PET-OMat-S (machine-learned potential) gives CuAu-I-type GaAs₀.₅Sb₀.₅ a ΔE_f of -0.2 eV per atom. DFT (PBE) predicts that ilmenite NaNbO₃ has a theoretical lowest direct bandgap of 4.083 eV. When NaNbO3 (Pbcm) is measured, the smallest direct gap is 4.45 eV (295 K, spectroscopic ellipsometry). DFT (r2SCAN) predicts that La₂Sn [P6₃/mmc] has a density of states N(E) averaged over approximately E_F ± 0.2 eV of 1.630 states/eV per atom. rigid-ion Morse (force field) gives tetragonal BaTiO₃ [P4mm] (remark: doubtful; without LO-TO splitting) an ω_max(Γ) of 644 1/cm. As measured, it has a highest zone-centre phonon of 515 cm⁻¹ (single crystal, Raman).